With PBE, we obtain for cubic GeTe [Fm-3m] an average volume per atom of 27.0 Å^3/atom. Experimentally, GeTe (Fm-3m) has a volume of 27.16 Å³/atom (diffraction).
With SevenNet-l3i5 (machine-learned potential), we obtain for SrTiO3 [R3m] an average volume per atom of 12.4 Å^3/atom. As measured, SrTiO3 (Pm-3m) has a volume of 11.85 Å³/atom (diffraction).
Calculations on tetragonal YIn4N5 [I4/m] with r2SCAN yield an average volume per atom of 13.1 Å^3/atom.
With r2SCAN, we obtain for CuAu-I ordered InGaAs2 [P-4m2] an average volume per atom of 25.5 Å^3/atom.